InP, (110) film, about 8 Å thick, with N for the outermost P by DFT (PBEsol) -> electron affinity (EA) 4.66 eV
2H-WSSe, sheet, 2 layers by HSE06@PBE (remark: doubtful) -> electron affinity (EA) 2.98 eV
MoNbS2Se2 (space group #187), neutral Nb vacancy (V_Nb), 24-atom cell by GFN1-xTB (tight binding) -> N(E) within ~0.4 eV of E_F 0.601 states/eV per atom
(001) VHfO4 surface (space group #14), 15.3 Å film by DFT (r2SCAN) (remark: doubtful: it includes the strain energy of another functional's geometry) -> surface energy γ 1.00 J/m^2
Co2AlSi2 (space group P-3m1), Fe substituting for Al, 1 in 6 by DFT (PBE) -> N(E) within ~0.4 eV of E_F 0.374 states/eV per atom, spin polarization P close to the Fermi level -7.44 %, net spin magnetization integrated over the cell 3.502 μB, largest atomic spin magnetic moment 2.642 μB
(110) GaAuLi2 surface (space group #216), 8.7 Å film by DFT (PBEsol) -> surface energy γ 0.91 J/m^2
BAs (space group #194), sheet, 3 layers by rev-vdW-DF2 (remark: doubtful: differences from other cells or methods may come from unequal k-meshes, smearings or other settings) -> energy of cleavage 0.32 J/m^2
Ag3LiO2 (space group #72), neutral Ag vacancy (V_Ag) (8-fold site), 24-atom cell, from the pure elements by PBEsol+D3 (remark: doubtful: it includes the strain energy of another functional's geometry) -> energy of formation 1.37 eV
rock-salt CdS by DFT (PBEsol) -> average volume per atom 19.7 Å³/atom [experiment: CdS (F-43m): volume 24.81 Å³/atom (diffraction)]
TaScB4 (space group #47), Nb dopant on a Sc site (Nb_Sc), 1 in 4 by DFT (PBEsol) -> lattice constant a 3.083 Å, b lattice parameter 3.339 Å, lattice parameter c 5.353 Å, average distance from the impurity site to the 12 nearest atoms 2.446 Å, per-atom volume change ΔV/V_0 -0.678 %
BiSn, (001) film, about 10 Å thick by DFT (r2SCAN) -> N(E) within ~0.2 eV of E_F 0.506 states/eV per atom
La2GeBr2 (space group #166), sheet, 2 layers by r2SCAN+D3(BJ) -> energy of cleavage 0.21 J/m^2
(11-20) ZrCaO3 surface (space group #156), 3.5 Å film by DFT (PBE) -> calculated minimum direct band gap 3.962 eV
chalcopyrite AgInSe2 (space group I-42d), (110) surface, 4.4 Å film by LAK (remark: doubtful: it includes the strain energy of another functional's geometry) -> surface energy γ 0.33 J/m^2
BaSiN2 (space group #64) by DFT (PBEsol) -> average volume per atom 15.1 Å³/atom [experiment: volume 15.09 Å³/atom (150 K, diffraction)]
Zn2HgMg2Te5 (space group #160) by revPBE+D3(BJ) (remark: doubtful: it includes the strain energy of another functional's geometry) -> heat of formation -0.39 eV/atom
Pd2SrAs2 (space group #129) by DFT (PBE) -> average volume per atom 20.5 Å³/atom
ZrTiFe2H2 (space group Amm2), (010) surface, 9.0 Å film by DFT (PBE) -> film thickness measured between the outermost atomic centers 8.077 Å, shortest nearest-neighbor distance 1.603 Å
WMo3N4 (space group P-3m1), neutral N vacancy (next to 6 Mo), 32-atom cell by DFT (PBE) -> N(E) within ~0.4 eV of E_F 0.415 states/eV per atom
Hf3S5Te (space group #8), sheet, 2 layers by PBE+D3(BJ) (remark: doubtful) -> N(E) within ~0.2 eV of E_F 0.108 states/eV per atom
(010) VBiN2F2 surface (space group #65), 3.8 Å film by DFT (PBE) -> average distance from each atom to its closest neighbor 1.993 Å, film thickness measured between the outermost atomic centers 2.398 Å, shortest nearest-neighbor distance 1.854 Å
NbV2TaO10 (space group #38) by DFT (PBE) -> density 3.993 g cm⁻³, average distance from each atom to its closest neighbor 1.775 Å, lattice constant a 7.000 Å, b lattice parameter 6.971 Å, lattice parameter c 9.132 Å, average bond length from Ta to its 5 closest atoms 1.943 Å
Al4TeSSe2 (space group #156) by PBE+D3(BJ) -> average volume per atom 25.1 Å³/atom
CdZn3Se2S2 (space group #6) by Stillinger-Weber (force field) -> bulk modulus K 71 GPa